According to r2SCAN+rVV10, W2NbVTe8 (space group Imm2) has a density of 8.035 g/cc, a ⟨d_NN⟩ of 2.732 Å, a lattice parameter a of 3.600 Å, a unit-cell edge length b of 28.29 Å, a cell parameter along the c axis of 6.221 Å and an average bond length from V to its 6 closest atoms of 2.726 Å.

At the PBEsol level, Ti2TaW5 (space group C2/m) shows a formation energy of -0.05 eV per atom.

According to WC, Mg2ZnIn (space group Cmmm) (remark: doubtful) has an electronic density of states near the Fermi level (within about 0.2 eV) of 0.331 states/eV per atom.

According to r2SCAN+D3(BJ), 1T-PtS2 has a V/N of 18.5 Å³/atom. Experiment gives it a volume of 18.26 Å³/atom (diffraction).